First-principles data

1. Al1 Au1 Rh2 [P4/mmm]: DFT-PBEsol DOS within ~0.2 eV of E$_{F}$ 0.931 states/eV per atom, Fermi-surface average of v$_{F}$ 3.049 10⁵ m/s
2. B4 Nb3 [Immm]: r²SCAN+D3(BJ)-ATM mean atomic volume 10.4 A^3/atom [measured: volume = 10.97 Å³/atom (diffraction)]
3. Mo1 Ni1 Ru2 [P4/mmm]: DFT-PBEsol DOS within ~0.2 eV of E$_{F}$ 0.682 states/eV per atom, Fermi-surface average of v$_{F}$ 4.512 10⁵ m/s, VRH shear modulus G 158.7 GPa, VRH-averaged elastic modulus E 405.6 GPa, second-order elastic constant C$_{11}$ 470.2 GPa, second-order elastic constant C$_{12}$ 194.0 GPa
4. Ag1 B1 Pt2 [R3m]: r²SCAN+SOC (remark: doubtful: it includes the strain energy of another functional's geometry) formation energy -0.08 eV per atom